Zn2ZrON2 (space group P3m1) | HSE06+D3 | magnetic moment: 0.00 μB/atom
Cs2Ag3TeBr3 (space group P21) | r2SCAN+rVV10 | computed band gap: 1.03 eV
Si-terminated 3C-SiC(111) surface functionalized with ⅔ CN and ⅓ I | Our DFT code (r2SCAN) | ionisation potential: 8.79 eV | electron affinity: 7.07 eV
face-centered cubic elemental lead | DFT-r2SCAN | volume: 31.2 Å³/atom [measured: volume = 30.32 Å³/atom (diffraction)]
Si-face 3C-SiC(111) terminated with 2/3 ML CN and 1/3 ML Br under −3% strain | VASP (PBE) (remark: counted from the hydrogen-terminated face) | added surface stress: -5.85 N/m
Ru2-capped Co3 on Cu | DFT-PBEsol | strain energy of magnet and cap: 1.95 J/m²
Th3Si2 (space group P4/mbm, No. 127) | DFT-PBE | density: 9.77 g/cm³ | energy above competing phases: -59 meV/atom | cohesive energy: 6.25 eV/atom | states at Fermi level: 0.89 per eV per atom [measured: density = 9.75 g/cm³ (theoretical density)]
Sc2CBr2 (space group R-3m, No. 166) | r2SCAN+rVV10 | exfoliation energy: 16.5 meV/Å² | exfoliation energy without the dispersion term: 2.3 meV/Å²
NpGe3 (space group P4/mmm) | DFT-r2SCAN | formation energy: -0.36 eV/atom
TlAlSiS4 (space group P2, No. 3) | DFT-r2SCAN | volume: 25.1 Å³/atom
ZrAs (space group Fm-3m), (100) surface | RPBE | adsorption energy of H by RPBE: 0.37 eV
TaSiSb (space group P4/nmm, No. 129) | DFT-r2SCAN | density: 10.06 g/cm³ | energy above competing phases: 67 meV/atom | cohesive energy: 5.38 eV/atom | states at Fermi level: 0.20 per eV per atom
(111) BaBi3 surface (space group Pm-3m, No. 221) | r2SCAN+rVV10 | work function: 3.44 eV
HfRhPd2 (space group P4/mmm) | DFT-r2SCAN | computed band gap: 0.00 eV
K2TiTeO6 (space group R3, No. 146) | DFT-r2SCAN | density: 3.94 g/cm³ | energy above competing phases: -13 meV/atom | cohesive energy: 4.69 eV/atom
(001) TlAg6Te4 surface (space group I4/mmm, No. 139) | PET-MAD, on a structure that it relaxed and DFT didn't | adsorption energy of O by a learned potential, which relaxed the structure: 2.26 eV | adsorption energy of OOH by a learned potential, which relaxed the structure: 4.06 eV | adsorption energy of O less that of OOH by a learned potential, which relaxed the structure: -1.80 eV
(131) β-zirconium monosilicide surface | DFT-PBE | surface energy: 1.88 J/m2
Ti2Mo5S13 (space group R3, No. 146) | DFT (LDA) | volume: 16.5 Å³/atom
breithauptite (NiSb) (space group P63/mmc), (20-21) surface, another cut, no spin | DFT-PBE | surface energy: 0.92 J/m2
Rb3W2Co4As6 (space group I4/mmm, No. 139), spin-paired calculation | DFT-r2SCAN | density: 6.82 g/cm³ | cohesive energy: 3.94 eV/atom | states at Fermi level: 0.25 per eV per atom
ScPt2B2C (space group I4/mmm) | DFT-r2SCAN | formation energy: -0.53 eV/atom
YHCl (space group R-3m) | r2SCAN+rVV10 | magnetic moment: 0.00 μB/atom
B2 LaIn | r2SCAN+rVV10 | formation energy: -0.64 eV/atom
CaSbO2I (space group Cmmm) | DFT-r2SCAN | hole self-trapping energy: 0.01 eV | depth of the self-trapped hole's level: 0.61 eV